Simulation summary

* Cr₇Ge (No. 200): AM05 near-Fermi-level density of states (DOS, window half-width ≈ 0.2 eV) 0.919 states/eV per atom
* B19 TiAu (Pmma), +1.5% uniaxial strain along [010]: DFT-PBEsol near-Fermi-level density of states (DOS, window half-width ≈ 0.2 eV) 0.972 states/eV per atom, Fermi velocity averaged over the Fermi surface 3.039 10⁵ m/s, DOS spin polarization near E_F 10.29 %, maximum local spin moment 0.464 μB, strain energy E_s 1.050 meV per atom, uniaxial stress σ (positive in tension) 1.221 GPa [experiment: unstrained TiAu (orthorhombic Pmma): ordered moment 0.15 μB (for Ti, neutron diffraction)]
* CuPt (No. 198): WC near-Fermi-level density of states (DOS, window half-width ≈ 0.2 eV) 0.783 states/eV per atom
* Ir₇Cu (No. 225), under biaxial strain of -1% in the (001) plane: DFT (r2SCAN) near-Fermi-level density of states (DOS, window half-width ≈ 0.2 eV) 1.254 states/eV per atom, strain energy E_s 4.448 meV per atom, average in-plane stress (σ_xx + σ_yy)/2 (tensile > 0) -5.277 GPa
* Cu₂La₃ (No. 139): DFT-PBEsol near-Fermi-level density of states (DOS, window half-width ≈ 0.2 eV) 1.108 states/eV per atom, modulus of rigidity (Hill average) 21.17 GPa, polycrystalline Young's modulus (Hill) 54.16 GPa, stiffness matrix element C11 74.38 GPa, stiffness matrix element C12 37.85 GPa, stiffness matrix element C13 27.08 GPa
* AgAu₆Nb (No. 12): DFT-PBEsol near-Fermi-level density of states (DOS, window half-width ≈ 0.2 eV) 0.449 states/eV per atom
* AlIr₃ (No. 140), under 15 GPa pressure: DFT (r2SCAN) near-Fermi-level density of states (DOS, window half-width ≈ 0.2 eV) 0.642 states/eV per atom
* YLuAsSb (No. 160), using the LaYAsSb cell parameters: hybrid DFT (HSE06) near-Fermi-level density of states (DOS, window half-width ≈ 0.2 eV) 0.070 states/eV per atom
* MoTiHf₄ (No. 38): WC near-Fermi-level density of states (DOS, window half-width ≈ 0.2 eV) 1.214 states/eV per atom
* PbGe₃C₂ (No. 156), under biaxial strain of -0.75% in the (112̄0) plane: DFT (r2SCAN) near-Fermi-level density of states (DOS, window half-width ≈ 0.2 eV) 0.102 states/eV per atom, strain energy E_s 1.407 meV per atom, average in-plane stress (σ_xx + σ_yy)/2 (tensile > 0) -1.573 GPa
* AuAgCe₂Si₂ (No. 156): DFT (r2SCAN) near-Fermi-level density of states (DOS, window half-width ≈ 0.2 eV) 1.106 states/eV per atom, DOS spin polarization near E_F 82.24 %, maximum local spin moment 0.920 μB
* Cu₂Pd₃ (No. 166): DFT (r2SCAN) near-Fermi-level density of states (DOS, window half-width ≈ 0.2 eV) 0.962 states/eV per atom